DFT results

Experiment gives TiCu (P4/nmm) at ambient pressure a volume of 14.22 Å³/atom (diffraction). When γ-TiCu (pressurized to 3 GPa) is calculated with EAM (force field), the V/N is 14.5 Å3/atom.
When orthorhombic WMo3Te8 (space group Imm2) is calculated with DFT-PBE (remark: doubtful: it includes the strain energy of another functional's geometry), the formation energy from the elements is -0.17 eV atom⁻¹.
We ran PBE+D3(BJ) on monoclinic WZrTe4 (space group P2_1/m) (using the WMoTe4 cell parameters) and found that its density of states N(E) averaged over approximately E_F ± 0.4 eV is 0.400 states/eV per atom.
We ran LAK on hexagonal InCuAl2O4 (space group P-6m2) (remark: doubtful: the gap is so narrow that the bands may be crossed or inverted) and found that its theoretical direct gap E_g,dir is 0.050 eV.
When tetragonal HfNbSiGeO8 (space group I-4m2) is calculated with DFT (LDA), the mass per unit volume is 6.414 g/cc, the nearest-neighbor distance averaged over all atoms is 1.750 Å, the cell parameter a is 6.553 Å, the lattice parameter c is 6.030 Å and the average distance from the Nb site to its 8 nearest neighbors is 2.149 Å.
We ran DFT-PBE on NaLuO2 (space group I41/amd) (+1.5% biaxial strain in the (001) plane) and found that its lowest optical-branch frequency at the BZ center (negative for an imaginary mode) is 99.55 1/cm, its ε_∞ (isotropic average) is 3.655, its long-wavelength refractive index n_∞ averaged over polarisation directions is 1.912 and its double refraction (n_e − n_o) is 0.013.
When CdHgZn2S4 (space group P3m1) (-1% biaxial strain in the (10-10) plane) is calculated with DFT-PBEsol (remark: without LO-TO splitting), the ω_max(Γ) is 337 1/cm.
When orthorhombic NiCuSi2 (space group Pmn2_1) is calculated with rSCAN (remark: doubtful: it includes the strain energy of another functional's geometry), the formation energy from the elements is -0.11 eV atom⁻¹.
When monoclinic Li2TaNbO6 (space group C2/m) is calculated with r2SCAN+rVV10, the relative energy vs. C2 ordering is -0.550 meV/atom.
We ran DFT (LDA) on trigonal CdZnSSe (space group P3m1) and found that its cell parameter a is 3.954 Å, its lattice parameter c is 6.641 Å, its mass per unit volume is 5.334 g/cc, its nearest-neighbor distance averaged over all atoms is 2.405 Å, its d_min(Zn–first shell) is 2.372 Å and its longest center-to-vertex distance in the Zn coordination polyhedron is 2.403 Å.
We ran rVV10+U on NaLaTi2O6 (space group P4/mmm) (-2.4% uniaxial strain along [010]) and found that its theoretical E_gap is 2.62 eV.
We ran DFT-PBE on Zr2Mo2Se3Te5 (space group P3m1) and found that its density of states N(E) averaged over approximately E_F ± 0.4 eV is 0.438 states/eV per atom.